hybrid DFT (HSE06) gives a (10-10)-oriented CaAu$_{2}$In surface in P6$_{3}$/mmc (12.2 Å slab) (remark: doubtful: it includes the strain energy of another functional's geometry) a surface energy of 1.0 J/m2.

MS-B86bl predicts that a (1 0 0)-oriented CaScTaIr$_{2}$ surface in I-4m2 (6.5 Å slab) (remark: doubtful: it includes the strain energy of another functional's geometry) has a surface energy of 1.6 J/m2.

DFT (r2SCAN) predicts that PaCl$_{4}$ in I4$_{1}$/amd (remark: doubtful) has a theoretical band gap of 0.0 eV.

hybrid DFT (HSE06) gives LaCuCoP2 in I-4m2 a theoretical band gap of 0.0 eV.

hybrid DFT (HSE06) predicts that S at the O position (site 4 of 4) in Zn$_{3}$Ta$_{2}$O$_{8}$ in C2/c (substitution level 1/16) has a theoretical widest gap near the Fermi level of 4.131 eV and a theoretical gap between filled and empty levels of 4.131 eV. As measured, undoped Zn3Ta2O8 (C2/c) has a band gap of 4.5 eV (powder, UV-Vis diffuse reflectance).

DFT (LDA) predicts that a (1 0 0)-oriented LaIrSbO surface in P4/nmm (12.6 Å slab) (remark: doubtful: it includes the strain energy of another functional's geometry) has a surface energy of 1.2 J/m2.

SG4 predicts that the neutral Se vacancy (next to 1 Pt and 2 Te) in a sheet of PtTeSe$_{4}$ (supercell of 36 atoms) has an electron affinity of 4.4 eV.

DFT (LDA) predicts that a neutral Zn vacancy (13-fold site) in Au2CuZn4 in R-3m (28-atom cell) has a density of states within about 0.4 eV of the Fermi level of 0.266 states/eV per atom.

r2SCAN+rVV10 predicts that the neutral O self-interstitial in Ba$_{2}$ScTaO$_{6}$ in P4/mmm (supercell of 40 atoms) has a theoretical widest gap near the Fermi level of 3.165 eV and a theoretical gap between filled and empty levels of 3.165 eV. In the lab, undoped Ba2ScTaO6 (Fm-3m) shows a band gap of 4.66 eV (powder, diffuse reflectance).

r2SCAN+rVV10 gives the neutral Ta vacancy (next to 12 Fe, 3 Mg and 1 Ta) in MgTa$_{3}$Fe$_{8}$ in P3m1 (36-atom cell, chemical potentials of the pure elements) (remark: doubtful: it includes the strain energy of another functional's geometry) a defect formation energy of 3.9 eV.

hybrid DFT (HSE06) gives a (1 0 0)-oriented SnHg$_{3}$S$_{4}$ surface in I-42m (12.0 Å slab) an ionization energy of 5.3 eV.

DFT (r2SCAN) predicts that a (1 0 0)-oriented InGaPSb surface in Pmm2 (10.5 Å slab) has an ionization energy of 4.6 eV.

DFT (LDA) gives the neutral Ga vacancy (next to 1 Ga and 3 Se) in Ga$_{2}$TeSe in P-6m2 (32-atom cell, chemical potentials of the pure elements) (remark: doubtful: it includes the strain energy of another functional's geometry) a defect formation energy of 2.7 eV.

hybrid DFT (HSE06) predicts that ZrVS$_{4}$ in Pc (remark: doubtful: it includes the strain energy of another functional's geometry) has an energy of formation of -1.3 eV/atom.

DFT (r2SCAN) gives the (100) surface of MgZnSe2 in Pmn21 (8.2 Å film) a theoretical band gap of 2.9 eV.

PET-OMat-S+D3(BJ) (machine-learned potential) predicts that a (0 1 0)-oriented Mg$_{3}$WO$_{6}$ surface in P2$_{1}$/c (10.6 Å slab) has a surface energy of 1.6 J/m2.

DFT-PBEsol predicts that Ag3TeSeS2F in Cm (remark: doubtful: the cell and its end members may not have kept one structure) has an energy of mixing from Ag3TeS3F and Ag3TeSe3F in the R3m structure of -4.655 meV/atom.

MS0 gives a neutral iodine vacancy defect (next to 3 K and 3 Rb) in RbK2I3 in P-3m1 (24-atom cell) a net spin moment of the cell of 1 μB and a largest spin moment on one atom of 0.009 μB.

DFT (r2SCAN) predicts that Zr$_{2}$InC in R-3m has a lattice constant a of 3.362 Å and a lattice constant c of 22.52 Å.

DFT-PBEsol gives a thin film exposing the (100) face of ZnIn$_{8}$ (film thickness ~10 Å, {110}-oriented with respect to the parent cubic axes, Mg in place of the outermost In) a density of states within about 0.2 eV of the Fermi level of 0.375 states/eV per atom.

hybrid DFT (HSE06) gives a (0 1 0)-oriented Cu$_{2}$ZnSiS$_{3}$Te surface in Cm (7.5 Å slab) a theoretical smallest direct gap of 2.922 eV.

DFT-PBEsol gives Pd at the Pt position (site 1 of 3) in La$_{2}$Pt$_{4}$Al$_{3}$Si in P-4m2 (substitution level 1/16) a density of states within about 0.4 eV of the Fermi level of 0.605 states/eV per atom.

DFT (r2SCAN) predicts that a neutral Co-on-Au antisite in ZrCo4Au in F-43m (24-atom cell, from the pure elements) has a defect formation energy of 0.5 eV.

DFT-PBEsol gives WCr$_{4}$ in I4/m (remark: without LO-TO splitting) a top optical phonon of 334 cm-1.

hybrid DFT (HSE06) predicts that Ti at the vanadium position in L12 VRh$_{3}$ (with 12.5% titanium) has a density of states within about 0.4 eV of the Fermi level of 0.423 states/eV per atom.

HISS+SOC predicts that Y$_{5}$TiN$_{6}$ in C2/m has a density of states within about 0.4 eV of the Fermi level of 0.132 states/eV per atom.

BEEF-vdW gives a neutral O vacancy (next to 2 Ti) in Sr3Ti2AlO9 in P-3m1 (45-atom cell, from the pure elements) (remark: doubtful: it includes the strain energy of another functional's geometry) a defect formation energy of 0.2 eV.

DFT-PBEsol gives B$_{3}$AlNP$_{3}$ in Amm2 a shear modulus (Hill average) of 125.0 GPa, a Young's modulus (Hill average) of 298.5 GPa, a Poisson's ratio (Hill average) of 0.194, a Vickers hardness (empirical estimate) of 18.88 GPa, a longitudinal speed of sound in a polycrystal of 10.55 km/s and a transverse speed of sound in a polycrystal of 6.503 km/s.

DFT (r2SCAN) gives Cl substituting for S (site 3 of 3) in a sheet of Zr4S7Se (1 in 21) (remark: doubtful) a work function of 5.1 eV.

HISS gives a (1 1 0)-oriented KHSeO$_{3}$ surface in P-1 (10.0 Å slab) an electron affinity of 1.5 eV.

DFT-PBEsol predicts that a (1 0 0)-oriented SrNi$_{2}$Si$_{2}$N surface in I4/mmm (9.5 Å slab) has a density of states within about 0.2 eV of the Fermi level of 0.486 states/eV per atom.

DFT (r2SCAN) gives Cu3Se2Cl2 in I213 a lattice constant a of 8.520 Å, a density of 4.505 g/cm³, a mean distance to the nearest neighbour of 2.301 Å and a mean distance from Se to its 3 nearest neighbours of 2.285 Å.